First-principles data

Q: What does r²SCAN give for La2PrScSe6 [Pnnm] (ISPIN = 1)?
A: The volume per atom is 26.5 Å³/atom.

Task: estimate the r²SCAN result for PdCuC [P1].
Answer: density 8.42 g cm⁻³, energy relative to competing phases 43 meV/atom, energy of cohesion 5.24 eV atom⁻¹ and Fermi-level density of states 0.35 per eV per atom

Q: What does r²SCAN give for CrHf3N5 [Cmcm]?
A: The heat of formation is -1.64 eV atom⁻¹.

Task: estimate the derived from DFT (r2SCAN) result for Rb3AgO(NO3)F [P-6].
Answer: r²SCAN bandgap before the G₀W₀ correction 0.82 eV

Q: What does r2SCAN+U give for NiCoScF7 [Cc]?
A: The calculated energy band gap is 4.02 eV.

Q: What does HSE give for Be15Al4O21 [P31m]?
A: The volume per atom is 7.9 Å³/atom.

Task: estimate the the learned potential PET-MAD, at its own relaxed structure and not DFT's result for Sc2SnS4 [C2/m].
Answer: equilibrium volume predicted by a machine-learned interatomic potential 23.48 Å³/atom, MLFF-predicted E_form after MLFF relaxation -1.687 eV atom⁻¹ and energy relative to competing phases from a machine-learning potential at its own optimized geometries 25 meV/atom

Task: estimate the GGA-PBEsol result for Cu7NiAl8S16 [P-4m2].
Answer: volume per atom 17.9 Å³/atom

Q: What does r²SCAN give for Cu5AuSnGe [Pmm2]?
A: The volume per atom is 14.1 Å³/atom.

Task: estimate the r²SCAN result for BiRuTcO6 [P-31c].
Answer: largest atomic magnetic moment 1.46 Bohr magnetons, volume magnetization μ_0M 0.00 T and energy by which FM order is favored over the best competing order -180 meV per magnetic atom

Q: What does r2SCAN+rVV10 give for Ag4ZnS3 [P-1]?
A: The heat of formation is -0.28 eV atom⁻¹.

Task: estimate the r2SCAN+rVV10 result for TiMo2Te4 [C2/m].
Answer: magnetization M 0.00 Bohr magnetons per atom

Task: estimate the r²SCAN result for Ti4MoNi3 [Cmmm].
Answer: heat of formation -0.30 eV atom⁻¹

Q: What does r2SCAN+U give for rutile NiF2?
A: The elastic shear modulus is 43 GPa and the tensile modulus is 117 GPa.
When it is measured, the shear modulus is 45.2 GPa (single crystal, Voigt-Reuss-Hill average of measured single-crystal constants).

Task: estimate the r²SCAN result for Ba2Mn2OSe2F2 [I4/mmm].
Answer: magnetization M 0.00 Bohr magnetons per atom

Q: What does r²SCAN give for LaCoAl4 [Pmma]?
A: The bulk modulus B_0 is 90 GPa.